## tin(II) bromide (SnBr2) [Pnma], +3% [001] uniaxial strain, lateral dimensions fixed
GW (G0W0 from r2SCAN) results
calculated smallest direct gap: 3.652 eV
experiment: unstrained SnBr2 (Pnma): band gap 3.4 eV (powder, 300 K, diffuse reflectance)

## Cu3Pt3Hf2 [Pmmm], pressurized to 6 GPa
DFT-LDA results
calculated band gap: 0.00 eV

## TaLaMgBaO6 [F-43m]
HSE06 hybrid DFT results
formation energy: -3.19 eV per atom

## Co2RhMgC [P4/mmm]
SevenNet-0 (machine-learned potential) results
bulk modulus: 167 GPa

## Pt2VS6 [P-3m1], pressurized to 4 GPa
HSE12s results
net magnetic moment: 0.12 μB per atom

## CrMn2Si [I4/mmm]
DFT-LDA results
remark: doubtful
net magnetic moment: 0.23 μB per atom

## CuS2C2O6F6 [P-1]
r2SCAN+D3(BJ) results
longest distance from S to its first shell of neighbours: 1.461 Å

## Si9C7 [R3m]
r2SCAN+rVV10 results
volume: 11.4 Å³ per atom